Formula; Space group; Case; Theory; Calculated band-gap energy [eV]; experiment
Bi2Te2S; R-3m; +3.6% biaxial strain in the (0001) plane, other dimensions held; rev-vdW-DF2; 0.00; unstrained Bi2Te2S (R-3m): band gap = 0.22 eV (polycrystal, from the Seebeck coefficient against temperature)